First-principles data

According to SCAN+rVV10, a P(C) center in C2MnY (space group P6_3/mmc, #194) (1 in 16) (remark: doubtful) has a total spin magnetic moment of the cell of 20.5 μB. At the r²SCAN level, As7Ga6In (space group R3, #146) shows an a of 10.72 Å and a cell parameter along the c axis of 9.927 Å. According to HSEsol, the (010) surface of Ir6Zn5Ge (space group Cmmm) (19.1 Å film) has a calculated bandgap of 0.00 eV. At the r²SCAN level, a neutral Cu(Al) center in AlCu3Nb2 (space group P6_3/mmc, #194) (36-atom cell) shows an average nearest-neighbor outward relaxation at the defect site of -0.017 Å and a maximum displacement of a host atom from its unrelaxed position of 0.023 Å. At the PBEsol level, a (10-10)-oriented Ag3Au3Ga surface (space group P6_3/m, #176) (13.1 Å film) shows a N(E) within ~0.2 eV of EF of 0.324 states/eV per atom. According to PBEsol, a (1 0 0)-oriented Ga2Pd7Sc surface (space group I4/mmm, #139) (4.0 Å film) has an E_surf of 1.68 J/m². At the PET-OMat-S (machine-learned potential) level, a neutral v(Se) center (site 2 of 4) in Ga7InS4Se4 (space group Pm, #6) (32-atom cell, from the pure elements) (remark: doubtful: it includes the strain energy of another functional's geometry) shows a formation enthalpy of 2.36 eV. According to r²SCAN, CrCs4S3Se (space group Cm, #8) has a net spin moment of 0.22 μ_B/atom. According to HISS, the (0 0 1) surface plane of zinc diarsenide (ZnAs2) (space group P4_32_12, #96) (9.7 Å film) has a calculated bandgap of 2.00 eV. Experiment gives bulk ZnAs2 (P21/c) a band gap of 0.9 eV (298 K). According to PBEsol, a (11-20)-oriented CoGe2Sr surface (space group R-3m, #166) (4.0 Å film) (remark: doubtful: the average over energy may be far from the value at the Fermi level itself, and can even change the other way) has a N(E) within ~0.2 eV of EF of 0.919 states/eV per atom. According to r2SCAN+SOC, a (1 0 0)-oriented Au4Pd3Y surface (space group Immm, #71) (5.9 Å film) has a calculated bandgap of 0.00 eV. At the SevenNet-0 (machine-learned potential) level, CrIr3 (space group P63/mmc) shows a volume of 13.9 Å^3/atom. At the r2SCAN+SOC level, a (1 0 0)-oriented GeLaNRu2 surface (space group Cmcm, #63) (7.9 Å film) shows an electron work function of 3.72 eV. According to r²SCAN, a neutral Va(Ni) center (12-fold site) in InNi5V (space group P4/mmm, #123) (28-atom cell, from the pure elements) has a formation enthalpy of 1.88 eV. According to HSE06, a Si(C) center (next to 5 Hf and 1 Mo) in C4Hf3Mo (space group P-1, #2) (1 in 16) has a N(E) within ~0.4 eV of EF of 0.269 states/eV per atom. According to r²SCAN, Sb substituting for Si in Sc3MnAl3Si2 (space group P31m) (1 in 6) (remark: not the ground state; doubtful: the cells may differ in a second way, such as a distortion that only some of them made, so their differences needn't come from the stated change) has a substitutional energy of 0.47 eV. According to HSEsol, a nanosheet of FeNiSe4 (space group C2/m, #12) (1 layer) has a calculated bandgap of 0.00 eV. According to r²SCAN, the (100) surface of Na4OI2 (space group I4/mmm) (6.9 Å film) has an E_surf of 0.31 J/m². At the optB88-vdW level, a neutral Pd vacancy in Zr3PdZn2 (space group P4/mmm) (24-atom cell, from the pure elements) (remark: doubtful: it includes the strain energy of another functional's geometry) shows a formation enthalpy of 2.21 eV. At the PBEsol level, a (0 0 1)-oriented AlCoRu surface (space group Cmcm, #63) (10.6 Å film) shows an electron work function of 4.84 eV. At the HSE12s level, a neutral v(N) center (site 1 of 2) in C6Hf7N2Ti (space group Cm, #8) (32-atom cell) shows a N(E) within ~0.4 eV of EF of 0.151 states/eV per atom. At the PBEsol level, V substituting for Pt in FePt2Ni (space group P4/mmm) (1 in 16) (remark: doubtful) shows an a of 3.801 Å, a cell parameter along the c axis of 3.625 Å, an average nearest-neighbor distance at the 12-coordinate dopant site of 2.608 Å and a relative change in volume per atom of -0.796 %. According to r2SCAN+D3(BJ)-ATM, copper germanium selenide (Cu2GeSe3) (space group Cmc2_1, #36) has a volume of 21.3 Å^3/atom. Experiment gives Cu2GeSe3 (Cc) a volume of 21.48 Å³/atom (293 K, diffraction). According to mBEEF, a (11-20)-oriented BaCoLa2 surface (space group P-3m1, #164) (8.1 Å film) has a N(E) within ~0.2 eV of EF of 1.181 states/eV per atom. At the vdW-DF2 level, a Ge(Al) center in AlCr5 (space group Cmmm, #65) (1 in 4) (remark: doubtful: the moment doesn't fit the electron count, so bands are partly filled on this k-mesh) shows a total spin magnetic moment of the cell of 10.54 μB and a maximum atom-resolved spin moment of 1.810 μB. At the PBEsol level, a (1 1 1)-oriented vacancy-ordered double perovskite cesium hexabromotellurate surface (12.6 Å film) shows an ionization potential (IP) of 5.95 eV. According to HISS, a film, in (11-20) orientation, of AsGa2In2P3 (about 10 Å thick (on the ordered crystal's own axes), with N for the outermost As) has a calculated smallest direct gap of 2.245 eV. At the r²SCAN level, a neutral Cu(i) center in AlInLi2Se4 (space group I-42m, #121) (40-atom cell) shows a maximum displacement of a host atom from its unrelaxed position of 0.159 Å. According to HSE12, a (1 1 1)-oriented BNb2Ru6 surface (space group Fm-3m, #225) (4.5 Å film) has a N(E) within ~0.2 eV of EF of 0.830 states/eV per atom. According to r2SCAN-L, Mg8YZn4 (space group C2/m, #12) has a N(E) within ~0.4 eV of EF of 0.340 states/eV per atom. At the r2SCAN+D3(BJ) level, hafnium diselenide (HfSe2) (space group R-3m, #166) shows a volume of 25.8 Å^3/atom. At the r2SCAN+D3(BJ) level, a (0 0 1)-oriented alpha-CV2 surface (10.0 Å film) shows an E_surf of 3.86 J/m².